DFT results

With mBEEF, we obtain for MnFeIr4Co2 [Pmmm, no. 47] (SL with (m, n) = (1, 1)) a magnetization M of 1.09 Bohr magnetons per atom.

Calculations on W2CoIr [Pmma, no. 51] (SL with (m, n) = (1, 1)) with r2SCAN meta-GGA yield a ρ of 18.34 g/cm³, a nearest-neighbor distance averaged over all atoms of 2.643 angstrom, a lattice parameter a of 4.405 angstrom, a lattice parameter b of 5.386 angstrom, a c-axis length of 4.723 angstrom and a mean interatomic distance between iridium and its 12 nearest neighbouring atoms of 2.720 angstrom.

Calculations on CsAuSeS [Pmc21, no. 26] (SL with (m, n) = (2, 2)) with HSE06 hybrid DFT yield a ΔE_f of -0.63 eV atom⁻¹.

With PBEsol+DMFT, we obtain for MoPdCoNiGe2 [P4mm, no. 99] (SL with (m, n) = (1, 1)) a largest long-lived d-shell local moment in the paramagnetic state of 0.268 Bohr magnetons, a highest instantaneous on-site magnetic moment of the d electrons of 1.811 Bohr magnetons and a ratio of the quasiparticle effective mass to the band mass of 1.356.

Calculations on VGeO2 [R-3m, no. 166] with r2SCAN meta-GGA yield a volume per atom of 12.1 Å^3/atom.

With LAK, we obtain for ScBi [P63/mmc] (remark: doubtful: it includes the strain energy of another functional's geometry) a ΔE_f of -0.60 eV atom⁻¹.

Calculations on tetragonal Pt2Si with WC yield a D(E) averaged from about 0.4 eV below to about 0.4 eV above E_F of 0.266 states/eV per atom.

Calculations on Hf2FeIr [Fm-3m, no. 225] with SCAN+rVV10 yield a magnetization M of 0.27 Bohr magnetons per atom.

Calculations on wurtzite-derived Mg2PN3 with N12 yield an electron effective mass m* of 0.42 m_e.

Calculations on D03 Fe3Ga [Fm-3m, no. 225] with DFT (PBEsol) yield a volume per atom of 11.4 Å^3/atom. As measured, Fe3Ga (Pm-3m) has a volume of 12.45 Å³/atom (diffraction).

With BEEF-vdW, we obtain for Ti2MoCu [P4/mmm, no. 123] a volume per atom of 15.4 Å^3/atom.

Calculations on LaNbVSi2C [P4/mmm, no. 123] (SL with (m, n) = (1, 1)) with MACE-MPA-0 (machine-learned potential) yield a volume per atom of 16.7 Å^3/atom.

With M11, we obtain for delafossite CuAlO2 [R-3m, no. 166] a calculated band gap E_g of 9.69 eV.

Calculations on Ta2Ti2WRu3 [P4mm, no. 99] (SL with (m, n) = (2, 2)) with DFT (PBEsol) yield a compression modulus of 244 GPa.

With r2SCAN meta-GGA, we obtain for Cd2HfAlPd4 [P4/nmm, no. 129] (SL with (m, n) = (2, 2)) a volume per atom of 16.5 Å^3/atom.

Calculations on MoIr2Co [Ama2, no. 40] with BEEF-vdW yield a D(E) averaged from about 0.4 eV below to about 0.4 eV above E_F of 0.779 states/eV per atom, a spin polarization ratio near the Fermi energy of 3.07 % and a largest local spin magnetic moment μ_spin of 0.875 Bohr magnetons.

With PET-OMAD-S (machine-learned potential), we obtain for Zr2Pd4ZnGa [P-3m1, no. 164] (SL with (m, n) = (1, 1)) a compression modulus of 146 GPa.

With MS-B86bl, we obtain for Ni2BC [C2/m, no. 12] (SL with (m, n) = (2, 2)) a ΔE_f of 0.18 eV atom⁻¹.

Calculations on TiCo2CuAl2 [Amm2] with r2SCAN meta-GGA yield a lattice parameter a of 2.881 angstrom, a lattice parameter b of 4.102 angstrom, a c-axis length of 12.49 angstrom, a ρ of 6.373 g/cm³, a nearest-neighbor distance averaged over all atoms of 2.476 angstrom and a mean interatomic distance between aluminum and its 14 nearest neighbouring atoms of 2.687 angstrom.

Calculations on CoNiCuSn [Pm, no. 6] (SL with (m, n) = (2, 2)) with SOGGA yield a D(E) averaged from about 0.4 eV below to about 0.4 eV above E_F of 0.862 states/eV per atom, a spin polarization ratio near the Fermi energy of -9.41 % and a largest local spin magnetic moment μ_spin of 0.733 Bohr magnetons.

With HSE06 hybrid DFT, we obtain for Na4SiGeO6 [Cm, no. 8] (SL with (m, n) = (1, 1)) a hole effective mass (harmonic mean over directions) of 3.663 m_e.

Calculations on WC2 [R-3m] with PET-OMAD-S (machine-learned potential) yield a volume per atom of 8.5 Å^3/atom.

Calculations on Cu3In [Pm-3m, no. 221] with DFT-LDA yield a D(E) averaged from about 0.4 eV below to about 0.4 eV above E_F of 0.292 states/eV per atom.

Calculations on ScInTe2 [P-6m2, no. 187] (SL with (m, n) = (2, 2)) with r2SCAN meta-GGA yield a ΔE_f of -0.94 eV atom⁻¹.

With DFT (PBEsol), we obtain for zircon-type YCrO4 a volume per atom of 13.0 Å^3/atom. Experimentally, it has a volume of 13.17 Å³/atom (diffraction).

With DFT (PBEsol), we obtain for CaAuBi [P63mc, no. 186] a volume per atom of 25.5 Å^3/atom. In experiments on CaAuBi (F-43m), the volume is 26.80 Å³/atom (diffraction).

Calculations on TaNbAu8Ag2 [P4/mmm, no. 123] (SL with (m, n) = (1, 1)) with DFT (PBEsol) yield a D(E) averaged from about 0.4 eV below to about 0.4 eV above E_F of 0.465 states/eV per atom.

With r2SCAN meta-GGA, we obtain for NiAs-type AlAs [P63/mmc] a ΔE_f of -0.31 eV atom⁻¹. In experiments on AlAs (F-43m), the formation enthalpy is -120 kJ/mol, or -0.6 eV/atom.

With r2SCAN meta-GGA, we obtain for TiRh2Si [I4/mmm, no. 139] a ΔE_f of -0.95 eV atom⁻¹.

Calculations on VZnGa2 [I-4m2] with r2SCAN meta-GGA yield a volume per atom of 14.3 Å^3/atom.

Calculations on Fe3Pd2Pt2Ni [P4/nmm, no. 129] (SL with (m, n) = (2, 2)) with PBEsol+DMFT yield a largest long-lived d-shell local moment in the paramagnetic state of 2.764 Bohr magnetons and a highest instantaneous on-site magnetic moment of the d electrons of 2.923 Bohr magnetons.

Calculations on Nb2NiPt [Pmm2, no. 25] (SL with (m, n) = (1, 1)) with r2SCAN meta-GGA yield a mean interatomic distance between nickel and its 12 nearest neighbouring atoms of 2.776 angstrom.